First-principles data

Q: What does HSE12s give for the point defect P_B in Ru7B3 (P63mc, No. 186) (16.7% P doping)?
A: The electronic density of states near the Fermi level (within about 0.4 eV) is 0.680 states/eV per atom.

Task: estimate the r2SCAN+SOC result for LaYRuCu (1 1 0) (F-43m, No. 216) (film thickness 12.2 Å).
Answer: electronic density of states near the Fermi level (within about 0.2 eV) 0.598 states/eV per atom

Q: What does DFT (r2SCAN) give for the point defect W_Pd in TaPd (P4/nmm, No. 129) (25% W doping)?
A: The length of lattice vector a is 3.263 Å, the lattice constant c is 6.223 Å, the ⟨dNN⟩ (dopant site, 14-fold coordination) is 2.963 Å and the change in cell volume per atom is 1.091 %.

Q: What does PBEsol+D3 give for Zn substituting for Bi in Bi2S3O12 (C2/c) (1 in 4)?
A: The total spin moment per cell is 1 μB and the largest on-site spin moment is 0.466 μB.

Task: estimate the DFT-PBEsol result for Sc5PdNi4 (1 1 0) (P4/mmm, No. 123) (film thickness 8.9 Å).
Answer: electronic density of states near the Fermi level (within about 0.2 eV) 0.692 states/eV per atom

Task: estimate the DFT-PBEsol result for MnFeAl2 (I-4m2, No. 119).
Answer: magnetic moment per atom 1.1 Bohr magnetons per atom
As measured, MnFeAl2 (alloy, Pm-3m) has a saturation moment per atom of 0.44 μB (2 K, SQUID).

Q: What does DFT (r2SCAN) give for Ni4Co2AuIn3 (Pm)?
A: The ρ is 9.537 g/cm³, the mean distance to the closest neighbouring atom is 2.480 Å, the length of lattice vector a is 5.169 Å, the cell length b is 4.081 Å, the lattice constant c is 7.401 Å and the angle β between the conventional lattice vectors a and c is 94.42 degrees.

Q: What does DFT (r2SCAN) give for Li3Hg2In3Se3S5 (P1)?
A: The polycrystalline transverse sound velocity is 1.806 km/s and the Debye temperature from elastic constants is 206.7 K.